First-principles data

| Compound | Symmetry | Case | Theory | Remark | ω$_{max}$(Γ) [cm⁻¹] | measured |
|---|---|---|---|---|---|---|
| K$_4$CdAs$_2$ | R$\bar{3}$m, #166 | - | PBE+D3 | without LO-TO splitting | 251 | - |
| Mg$_5$ZnP$_2$BiAs | Amm2, #38 | - | PET-MAD-S 1.6 (machine-learned potential) | without LO-TO splitting | 403 | - |
| ZnGeI$_4$ | - | ultrathin sheet | PBEsol | without LO-TO splitting | 191 | - |
| Ti$_3$Nb$_5$C$_4$ | P3m1, #156 | - | PET-OMat-S (machine-learned potential) | without LO-TO splitting | 646 | - |
| Nb$_2$CN | Pmm2, #25 | (100) in-plane biaxial strain of +2% | PBE | without LO-TO splitting | 565 | - |
| α-MoSi$_2$ | - | - | PET-OMAD-S (machine-learned potential) | without LO-TO splitting | 411 | highest zone-centre phonon = 440 cm⁻¹ (Raman scattering) |
| dyscrasite (Ag$_3$Sb) | Pmm2, #25 | - | r²SCAN | without LO-TO splitting | 146 | - |
| ordered Hf$_{0.5}$Zr$_{0.5}$O$_2$ | P$\bar{4}$m2, #115 | - | PET-OMAD-S (machine-learned potential) | without LO-TO splitting | 639 | - |
| ReSSe | - | ultrathin sheet | PBEsol | without LO-TO splitting | 376 | - |
| Ni$_3$S$_2$ | R32, #155 | (0001) in-plane biaxial strain of +3% | PBE | without LO-TO splitting | 311 | unstrained Ni3S2 (R32): highest zone-centre phonon = 351 cm⁻¹ (Raman) |
| Hf$_3$Nb$_2$Se$_{10}$ | I4/mmm, #139 | - | MACE-MPA-0 (machine-learned potential) | without LO-TO splitting | 169 | - |
| CdZnAsCl | R3m, #160 | - | PBE+D3(BJ) | without LO-TO splitting | 253 | - |